Computed values

* Sc-Co-Cu compound Sc5Co4Cu (space group #123): PBEsol lowest optical phonon at the zone centre (negative if imaginary) 62.28 cm⁻¹
* Y-Sc compound YSc4 (space group #139): r2SCAN bulk modulus 49 GPa
* Mg-Ta-Rh compound MgTaRh2 (space group #139): PET-OMat-S (machine-learned potential) shear modulus (Hill average) 66.79 GPa, Young's modulus (Hill average) 178.8 GPa, elastic constant C11 256.6 GPa, elastic constant C12 127.8 GPa, elastic constant C13 164.5 GPa, elastic constant C33 235.9 GPa
* HgGaAsTe (space group #8): PBEsol (remark: doubtful: it relaxed to a cell whose proportions differ from the given one's by over 8%) density of states within about 0.4 eV of the Fermi level 0.097 states/eV per atom
* Ta4C3O (space group #221): TPSS (remark: doubtful: it includes the strain energy of another functional's geometry) energy of mixing from TaC and TaO in the Fm-3m structure -36.77 meV/atom
* CuAu2InSb2 (space group P-4m2), on the lattice of AgAu2InSb2: PBEsol resistivity times mean free path, ρλ (along c) 17.09 10⁻¹⁶ Ω m²
* Ga3Al4P6As (space group #160): r2SCAN (remark: without LO-TO splitting) highest zone-center phonon 479 cm⁻¹
* Ta (space group Im-3m), +2.4% uniaxial strain along [111]: AM05+SOC density of states within about 0.2 eV of the Fermi level 1.402 states/eV per atom, mean Fermi velocity 5.743 10⁵ m/s, energy relative to the unstrained cell 5.685 meV/atom, uniaxial stress, positive in tension 4.523 GPa
* In3Ga3Sb2P4 (space group #8): r2SCAN volume 25.5 Å³ per atom
* lanthanum zinc phosphide (LaZn2P2) (space group #139): r2SCAN density of states within about 0.2 eV of the Fermi level 0.278 states/eV per atom, Drude plasma energy (mean over directions) 3.266 eV, Drude plasma energy (in the basal plane) 3.248 eV, Drude plasma energy (along c) 3.301 eV, resistivity times mean free path, ρλ (mean over directions) 25.43 10⁻¹⁶ Ω m², resistivity times mean free path, ρλ (in the basal plane) 25.80 10⁻¹⁶ Ω m²
* Pb4SO3 (space group #6): rVV10 formation energy -0.95 eV per atom
* L12 TaRh3 (space group Pm-3m), +2.4% uniaxial strain along [001], other dimensions held: PBEsol (remark: without LO-TO splitting) highest zone-center phonon 218 cm⁻¹
* tungsten aluminum sulfide (WAlS4) (space group #12): PET-MAD-S 1.6 (machine-learned potential) bulk modulus 58 GPa
* aluminum indium tungsten oxide (AlInWO6) (space group #149), +2% biaxial strain in the (10-10) plane: PET-OMat-S (machine-learned potential) energy relative to the unstrained cell 9.772 meV/atom, mean in-plane stress, positive in tension 7.045 GPa
* InGa3P3As (space group #38), +0.5% uniaxial strain along [001]: HSE06 volume 22.3 Å³ per atom
* CuMnAs (space group P4/nmm), -2% biaxial strain in the (001) plane: PBEsol (remark: not the ground state) density of states within about 0.2 eV of the Fermi level 0.631 states/eV per atom, spin polarisation near the Fermi level -11.90 %, largest spin moment on one atom 2.567 μB, energy relative to the unstrained cell 5.383 meV/atom, mean in-plane stress, positive in tension -3.317 GPa; vs lab value: CuMnAs (tetragonal Cu2Sb type, P4/nmm): ordered moment 3.6 μB (film, for Mn, 300 K, neutron diffraction)
* InB3N4 (space group #8): r2SCAN (remark: doubtful) hole mass (harmonic mean over directions) 0.695 m_e
* 1T-PtS2 (space group P-3m1), +3.38% shear strain between [1-100] and [0001]: rev-vdW-DF2 lowest optical phonon at the zone centre (negative if imaginary) 291.2 cm⁻¹
* GaIn2As2Sb (space group #119): PBEsol formation energy -0.14 eV per atom
* Rh-Pt-Zn compound RhPt3Zn4 (space group #123), +1.5% shear strain between [100] and [001]: HSE06 computed band gap 0.00 eV
* LiScSTe (space group #156): PBEsol (remark: doubtful) mean electronic relative permittivity 8.311, long-wavelength refractive index (mean over directions) 2.883
* GaAl2BN4 (space group #121): PBEsol transverse speed of sound in a polycrystal 5.902 km/s, elastic Debye temperature 924.4 K
* aluminum vanadium oxide (AlVO4) (space group #13): PBEsol (remark: doubtful) hole mass (harmonic mean over directions) 0.981 m_e
* zinc bismuth zirconium oxide (ZnBi2ZrO6) (space group #146): evGW@r2SCAN computed band gap 4.42 eV
* CaPt2BP (space group #107): HSE06 computed band gap 0.00 eV
* nickel germanide (NiGe) (space group #198): HSE06 (remark: without LO-TO splitting) highest zone-center phonon 252 cm⁻¹
* Sr3OTe2 (space group #164): PBEsol computed smallest direct gap 1.417 eV
* Cd3HgTe4 (space group Pm): r2SCAN+rVV10 computed smallest direct gap 0.697 eV; vs lab value: Cd0.75Hg0.25Te (alloy, F-43m): optical gap 1.03 eV (film, electrodeposited, annealed at 300 C, optical absorption)
* Al4Se3S3 (space group #8): revPBE0 computed band gap 3.11 eV
* ZrSn2S4Se2 (space group P3m1), +1.5% uniaxial strain along [11-20]: r2SCAN+D3(BJ) lattice constant a 3.715 Å, lattice constant c 17.94 Å, density 4.718 g/cm³, mean distance to the nearest neighbour 2.592 Å, shortest distance from Se to its first shell of neighbours 2.670 Å, longest distance from Se to its first shell of neighbours 2.700 Å
* scandium indium tungsten oxide (ScInW2O8) (space group #164): v2-sregTM (remark: doubtful: the result may owe much to the strain of another method's geometry) computed smallest direct gap 3.829 eV
* VTaGe4 (space group C2/m), at 10 GPa: LDA (VWN) density of states within about 0.2 eV of the Fermi level 0.334 states/eV per atom